DFT results

At the DFT (LDA) level, VO<sub>2</sub> (vanadium dioxide) (P6<sub>3</sub>mc, No. 186) (remark: doubtful: it includes the strain energy of another functional's geometry) shows a formation energy of -2.5 eV/atom. When VO2 (monoclinic, P21/c) is measured, the formation enthalpy is -713.8 kJ/mol (298 K).
At the WC level, CsPb<sub>2</sub>F<sub>5</sub> (I4/mmm, No. 139) (uniaxially strained by -0.8% along [100]) shows a volume of 19 Å³/atom.
According to DFT-PBEsol, ScCu<sub>2</sub>NiB (P4/mmm, No. 123) (constrained to the ScIr<sub>2</sub>NiB lattice) has a magnetic moment of 0.0 μB/atom.
At the DFT-r2SCAN level, Mg<sub>4</sub>TaNbN<sub>6</sub> (C2, No. 5) shows a formation energy of -1.3 eV/atom.
According to DFT-HSE06, Ga2SiTe (I-42d) (+2% uniaxial strain along [001], other dimensions held) has a theoretical band gap of 1.4 eV.
According to OFR2, MgCuSi (P4/nmm, No. 129) has a formation energy of -0.2 eV/atom.
According to PET-MAD-S 1.6 (machine-learned potential), tetragonal scheelite bismuth orthovanadate has a lowest optical phonon at the zone centre (negative if imaginary) of 57.74 cm⁻¹.
According to DFT-HSE06, K<sub>2</sub>Na<sub>4</sub>BiAs (Pmm2, No. 25) has a bulk modulus of 14 GPa.
According to DFT-PBEsol, PdSn<sub>2</sub> (Pnnm, No. 58) has a volume of 22 Å³/atom. Measurements on PdSn2 (I41/acd) find a volume of 21.37 Å³/atom (diffraction).
According to MACE-MPA-0 (machine-learned potential), MnRh2Al3 (P4/mmm) (+2% biaxial strain in the (110) plane) has a volume of 14 Å³/atom.
At the DFT-HSE06 level, Sr<sub>2</sub>GaBiO<sub>6</sub> (C2/m, No. 12) shows a theoretical band gap of 1.8 eV.
According to WC, HfGeS (P4/nmm, No. 129) has a density of states within about 0.2 eV of the Fermi level of 0.168 states/eV per atom.
According to LDA+SOC, TiTaAlC (P6<sub>3</sub>mc, No. 186) (remark: doubtful: it includes the strain energy of another functional's geometry) has a formation energy of -0.7 eV/atom.
At the PBEsol+D3(BJ) level, Cs<sub>2</sub>KAlF<sub>6</sub> (Fm-3m, No. 225) (constrained to the Cs<sub>2</sub>KSbF<sub>6</sub> lattice) shows a theoretical smallest direct gap of 5.340 eV.
At the DFT-PBEsol level, ordered Mg<sub>0.5</sub>Zn<sub>0.5</sub>Te (P-4m2, No. 115) shows a mean lattice thermal conductivity at 300 K of 10.32 W/(m K), a lattice thermal conductivity across the c axis at 300 K of 11.09 W/(m K), a lattice thermal conductivity along the c axis at 300 K of 8.799 W/(m K) and a mean lattice thermal conductivity at 300 K with a single isotope of each element of 10.68 W/(m K).
At the DFT (LDA) level, Cu<sub>2</sub>CdGeSTe<sub>3</sub> (Cm, No. 8) shows a formation energy of -0.1 eV/atom.
At the OFR2 level, Ru<sub>2</sub>Ge (P-62m, No. 189) shows a density of states within about 0.2 eV of the Fermi level of 0.838 states/eV per atom.
According to r²SCAN+rVV10, ordered GeI<sub>0.75</sub>Br<sub>1.25</sub> (Cm, No. 8) has a density of 4.606 g/cm³, a mean distance to the nearest neighbour of 2.746 Å, a lattice constant a of 14.10 Å, a lattice constant b of 8.274 Å, a lattice constant c of 6.624 Å and a β of the conventional cell of 92.32 °.
According to DFT-r2SCAN, Lu2TaNbO8 (I-4) has a density of 8.765 g/cm³, a mean distance to the nearest neighbour of 1.946 Å, a lattice constant a of 5.134 Å, a lattice constant c of 10.81 Å, a mean distance from Nb to its 4 nearest neighbours of 1.877 Å and a mean distance from Ta to its 4 nearest neighbours of 1.879 Å.
According to B3PW91, Ga<sub>2</sub>AlP<sub>2</sub>As (I-4m2, No. 119) (2 GPa) has a theoretical band gap of 2.5 eV.
At the HISS level, Ba<sub>3</sub>MgAg<sub>2</sub> (P4/mmm, No. 123) (constrained to the Ca<sub>3</sub>MgAg<sub>2</sub> lattice) shows a density of states within about 0.2 eV of the Fermi level of 0.744 states/eV per atom.
At the DFT-r2SCAN level, InPS<sub>2</sub>Se<sub>2</sub> (P1, No. 1) shows a shear modulus (Hill average) of 12.35 GPa, a Young's modulus (Hill average) of 30.92 GPa, a Poisson's ratio (Hill average) of 0.252, a longitudinal speed of sound in a polycrystal of 3.138 km/s and a transverse speed of sound in a polycrystal of 1.806 km/s.
According to r²SCAN+rVV10, Ca<sub>2</sub>LaNbO<sub>6</sub> (R3, No. 146) has a theoretical smallest direct gap of 4.306 eV.
According to HSE12, CsHS (cesium hydrogen sulfide) (P2<sub>1</sub>/m, No. 11) has a theoretical band gap of 4.6 eV.